Within PBE, Na$_{5}$MnO$_{4}$ [No. 31] (spin-paired calculation) is found to have a unit cell dimension a of 7.708 Å, a unit-cell edge length b of 6.082 Å, a cell parameter along the c axis of 5.939 Å, a ρ$_{calc}$ of 2.790 g/cm^3 and an avg. NN distance r$_{NN}$ of 2.084 Å. Within PBEsol, MgZn$_{2}$Te$_{3}$ [No. 8] is found to have a calculated minimum direct energy gap of 1.274 eV. MoP [P-6m2] (+2% biaxial strain in the (10-10) plane, other dimensions held) was studied in r2SCAN (remark: without LO-TO splitting), where its top zone-centre optical mode equals 384 cm-1. In experiments on unstrained MoP (P-6m2), the highest zone-centre phonon is 409 cm⁻¹ (single crystal, Raman at room temperature). YBi$_{2}$ [No. 64] (at the lattice parameters of LaBi$_{2}$) was studied in PBEsol, where its mean density of states in a window of roughly ±0.4 eV centred on E$_{F}$ equals 0.471 states/eV per atom.